{"formula": "Li2SnMoO6", "sg": "R-3", "xc": "LDA", "average volume per atom [Å³/atom]": 10.2}
{"formula": "TlYS₂", "sg": "R3̄m, No. 166", "case": "lattice fixed to that of TlBiS₂", "xc": "PBE0@PBE", "computed E_gap [eV]": 2.89}
{"formula": "fcc Pt", "xc": "PBE", "DOS at EF [states/eV per atom]": 2.083, "average Fermi velocity [10⁵ m/s]": 3.870, "G_VRH [GPa]": 55.03, "Hill Young's modulus EH [GPa]": 153.8, "C11 [GPa]": 309.0, "C12 [GPa]": 221.0, "experiment": "shear modulus = 61 GPa (fcc, commercial purity), Young's modulus = 166 GPa (fcc), C11 = 347 GPa (cubic, single crystal, 298 K), C12 = 251 GPa (cubic, single crystal, 298 K)"}
{"formula": "Hf₃W₃Al₂C₄", "sg": "P3̄m1, No. 164", "xc": "PET-OMat-S (machine-learned potential)", "remark": "without LO-TO splitting", "highest optical phonon frequency at Γ [1/cm]": 660}
{"formula": "YInAlN3", "sg": "Imm2", "case": "at 4 GPa", "xc": "HSE06@PBE", "computed direct band gap [eV]": 2.568}
{"formula": "Hg₂Zn₅S₆Te", "sg": "R3m, No. 160", "case": "(0001) plane strained biaxially by -1%", "xc": "PBEsol", "average volume per atom [Å³/atom]": 21.8}
{"formula": "LiCo₆P₄", "sg": "P6̄m2, No. 187", "case": "(101̄0) plane strained biaxially by +1.5%", "xc": "PBEsol", "electronic density of states near the Fermi level (within about 0.4 eV) [states/eV per atom]": 0.612}
{"formula": "CoFe", "sg": "P6̄m2, No. 187", "xc": "PBEsol", "average volume per atom [Å³/atom]": 9.8, "experiment": "CoFe (Pm-3m): volume = 11.66 Å³/atom (diffraction)"}
{"formula": "ilmenite-type MgSnO₃", "case": "(0001) plane strained biaxially by -1.5%", "xc": "PBE0@PBE", "computed E_gap [eV]": 5.31, "experiment": "MgSnO3 (phase not stated): optical gap = 3.38 eV (film, direct allowed, spray-deposited from 1:1 Mg:Sn solution, annealed at 500 C, Tauc plot)"}
{"formula": "clausthalite (PbSe)", "xc": "WC", "Hill-averaged Poisson ratio": 0.266, "longitudinal acoustic velocity (polycrystalline average) [km/s]": 3.373, "aggregate shear-wave velocity VS [km/s]": 1.905, "elastic Debye temperature θD [K]": 206.8, "experiment": "Poisson's ratio = 0.28, longitudinal speed of sound = 3200 m/s (300 K, ultrasonic pulse-echo), transverse speed of sound = 1750 m/s (300 K, ultrasonic pulse-echo), Debye temperature = 138 K (200 K, calorimetric)"}
{"formula": "Fe₂WMoO₈", "sg": "P2, No. 3", "case": "(010) plane strained biaxially by +1.6%", "xc": "PBE", "average volume per atom [Å³/atom]": 11.3}
{"formula": "cristobalite-like BPO₄", "xc": "PBEsol", "me* [m₀]": 0.58}
{"formula": "Ge₆Si₅C", "sg": "P3m1, No. 156", "case": "(112̄0) plane strained biaxially by -0.8%", "xc": "SevenNet-0 (machine-learned potential)", "E_strain [meV per atom]": 1.041, "avg. in-plane stress (+ = tension) [GPa]": -1.022}
{"formula": "Ti5Si3C", "sg": "P63/mcm", "xc": "CHGNet 0.3.0 (machine-learned potential)", "average volume per atom [Å³/atom]": 14.1}
{"formula": "PbSi4C5", "sg": "P3m1", "xc": "GFN1-xTB (tight binding)", "me* [m₀]": 0.85}
{"formula": "Ga₄NP₃", "sg": "P4̄m2, No. 115", "case": "shear strain of +2.25% between the [100] and [001] directions", "xc": "GFN1-xTB (tight binding)", "E_strain [meV per atom]": 1.513, "shearing stress [GPa]": 1.079}
{"formula": "In₂GaAlSb₄", "sg": "Pmm2, No. 25", "case": "(001) plane strained biaxially by -1%", "xc": "PBEsol", "E_strain [meV per atom]": 1.493, "avg. in-plane stress (+ = tension) [GPa]": -0.730}
{"formula": "GaAlAsSb", "sg": "R3m, No. 160", "case": "(0001) plane strained biaxially by +2%", "xc": "PBE", "frequency of the lowest Γ-point optical mode (negative values denote imaginary frequencies) [1/cm]": 56.47}
{"formula": "TaNbO5", "sg": "I4mm", "xc": "PBEsol", "formation enthalpy [eV per atom]": -2.65}
{"formula": "NbCrGe", "sg": "P3m1", "xc": "PBEsol", "in-plane ρλ product [10⁻¹⁶ Ω m²]": 12.50, "ρ0λ along c [10⁻¹⁶ Ω m²]": 13.71}
{"formula": "LaNiSnH₂", "sg": "P6₃/mmc, No. 194", "case": "+3% [0001] uniaxial strain", "xc": "PBE", "average lateral strain [%]": -0.622}
{"formula": "NiSc", "sg": "Pm3̄m, No. 221", "case": "lattice fixed to that of NiTi", "xc": "r²SCAN", "mean nearest-neighbour distance [Å]": 2.590, "average distance from the Sc site to its 8 nearest neighbors [Å]": 2.590}
{"formula": "Hf₃Nb₂", "sg": "P3m1, No. 156", "xc": "LDA", "computed E_gap [eV]": 0.00}
{"formula": "InAl₇P₈", "sg": "R3m, No. 160", "xc": "PBE+D3", "reciprocal of the direction-averaged inverse hole effective mass [m₀]": 0.402}
{"formula": "FeRhNi2", "sg": "R-3m", "xc": "PBEsol", "remark": "doubtful", "net spin moment [μB per atom]": 1.15}
{"formula": "Ta₃NiSi₄", "sg": "Pm, No. 6", "case": "ε_biax = -4.5% in the (001) plane, all other strains zero", "xc": "PBEsol", "mean nearest-neighbour distance [Å]": 2.317, "shortest bond length from Ni to its first coordination sphere [Å]": 2.141, "longest Ni–neighbour distance in the first coordination sphere [Å]": 2.823}
{"formula": "Rb₂PdAgF₆", "sg": "I4/mmm, No. 139", "case": "-1% [001] uniaxial strain", "xc": "PBEsol", "average volume per atom [Å³/atom]": 16.1}
{"formula": "ZrGeO₄", "sg": "P4̄2₁m, No. 113", "xc": "MACE-MPA-0+D3(BJ) (machine-learned potential)", "remark": "without LO-TO splitting", "highest optical phonon frequency at Γ [1/cm]": 767, "experiment": "ZrGeO4 (I41/a): highest zone-centre phonon = 802 cm⁻¹ (powder, Raman spectroscopy)"}
{"formula": "Cd₂ZnSe₃", "sg": "I4̄m2, No. 119", "case": "(001) plane strained biaxially by +3%", "xc": "HSE06@PBE", "computed direct band gap [eV]": 1.437, "experiment": "unstrained Cd2ZnSe3 (alloy, P63mc): band gap = 1.99 eV (295 K, photoluminescence)"}
{"formula": "Al₂PAs", "sg": "R3m, No. 160", "case": "(0001) plane strained biaxially by +3.6%", "xc": "PBEsol", "cell length a [Å]": 4.083, "c-axis length [Å]": 18.96, "mass per unit volume [g/cm3]": 2.909, "mean nearest-neighbour distance [Å]": 2.416, "shortest bond length from Al to its first coordination sphere [Å]": 2.374, "longest Al–neighbour distance in the first coordination sphere [Å]": 2.487}
{"formula": "Ga₂AlNAs₂", "sg": "P3m1, No. 156", "case": "(0001) plane strained biaxially by -0.75%", "xc": "PBEsol", "computed E_gap [eV]": 0.00}
{"formula": "Ge3Si3N8", "sg": "Imm2", "case": "+2% biaxial strain in the (001) plane", "xc": "PET-OMAD-S (machine-learned potential)", "average volume per atom [Å³/atom]": 9.3}